[PET-OMat-S (machine-learned potential)] monoclinic BiBaO3 in No. 12: volume = 17.2 Å^3/atom; vs experimental value: volume = 16.42 Å³/atom (diffraction)
[r²SCAN] monoclinic Al3GaInSb5(0 1 0) surface in No. 8, film thickness 4.4 Å: theoretical Eg^dir = 1.629 eV
[r²SCAN] trigonal AlCo2Si2 in No. 164, Mn_Al defect, 1/6 substitution: energy of substitution = 0.74 eV
[PBEsol] tetragonal UNCl(1 0 0) surface in No. 129, film thickness 11.4 Å (remark: doubtful): D(E) averaged from about 0.2 eV below to about 0.2 eV above EF = 1.828 states/eV per atom, DOS spin polarization near EF = 99.73 %
[HSE06] orthorhombic TeSe(1 0 0) surface in No. 19, film thickness 9.5 Å (remark: doubtful: it includes the strain energy of another functional's geometry): surface energy γ = 0.01 J/m2
[HSE06] Hf4ZnInC2 in P-6m2, neutral Hf vacancy (site 2 of 2), 32-atom cell, from the pure elements (remark: doubtful: it includes the strain energy of another functional's geometry): ΔEf = 5.15 eV
[r²SCAN] orthorhombic Ta2O5 in No. 65, Pd_Ta defect, 1/8 substitution: a = 3.859 Å, lattice constant b = 12.93 Å, c = 3.848 Å, mean dopant–neighbour distance over the 6 closest atoms = 1.963 Å, volume change per atom = -0.564 %
[N12-SX] CaF2 in P-62m, neutral H interstitial, 27-atom cell: theoretical gap between the highest occupied and lowest unoccupied levels = 3.492 eV, net spin magnetic moment per cell = 1 μ_B, highest spin magnetic moment among all atomic sites = 0.317 μ_B
[rev-vdW-DF2] chalcopyrite GaCuTe2, Bi_Ga defect, 1/8 substitution (remark: doubtful: it includes the strain energy of another functional's geometry): energy of substitution = 1.54 eV
[BEEF-vdW] hexagonal Sr3BSbO3 in No. 194, P_Sb defect, 1/6 substitution (remark: doubtful: it includes the strain energy of another functional's geometry): energy of substitution = 0.14 eV
[HSE06] orthorhombic NbAg3Se2Te2 in No. 35: theoretical max. energy gap near EF = 1.752 eV, theoretical gap between the highest occupied and lowest unoccupied levels = 1.752 eV
[PET-OMAD-S (machine-learned potential)] hexagonal PtY2As2(10-10) surface in No. 186, film thickness 14.7 Å: surface energy γ = 1.36 J/m2
[HSE06] hexagonal Rh6ScAs4 in No. 187: D(E) averaged from about 0.4 eV below to about 0.4 eV above EF = 0.388 states/eV per atom
[SevenNet-0 (machine-learned potential)] tetragonal Ti3ZrN4 in No. 139: volume = 10.4 Å^3/atom
[HSE06+D3(BJ)] GaS in C2/m, sheet, 2 layers: theoretical E_gap = 3.05 eV; vs experimental value: GaS (beta-GaS, hexagonal layered, P63/mmc): band gap = 2.44 eV (few layers, 10.3 nm, spectroscopic imaging ellipsometry)
[PBEsol] PtSn2Hf2Se10, As_Se defect (site 3 of 10) in a sheet, 10% As substitution (remark: doubtful): vacuum work function = 5.34 eV
[PET-OMAD-S (machine-learned potential)] Cs2SnBr4I2 in I4/mmm: formation enthalpy = -1.29 eV per atom
[r2SCAN+D3(BJ)] chalcopyrite CuBSe2 in I-42d, Ga substituting for B, 1 in 8: energy of substitution = -1.08 eV
[DSH] orthorhombic SiS2 in Ibam, Fe substituting for Si, 1 in 16: theoretical gap between the highest occupied and lowest unoccupied levels = 1.336 eV, net spin magnetic moment per cell = 4 μ_B, highest spin magnetic moment among all atomic sites = 4.047 μ_B
[r²SCAN] monoclinic Bi2Ba4O in No. 11, neutral Cu_i defect, simulation box of 28 atoms: maximum displacement of a host atom from its unrelaxed position = 0.475 Å
[rVV10] tetragonal WTa4(1 0 0) surface in No. 87, film thickness 7.3 Å: D(E) averaged from about 0.2 eV below to about 0.2 eV above EF = 0.995 states/eV per atom
[rVV10] monoclinic NpSi2 in No. 15, neutral Si_i defect, 24-atom simulation cell, Si-rich chemical potentials (remark: doubtful: it includes the strain energy of another functional's geometry): ΔEf = 2.86 eV
[r2SCAN+D3(BJ)-ATM] ScAuSn in P63mc, (10-10) surface, 3.9 Å film: surface energy γ = 1.51 J/m2
[PBEsol] tetragonal RhIrLa2B2N2 in No. 115: B0 = 190 GPa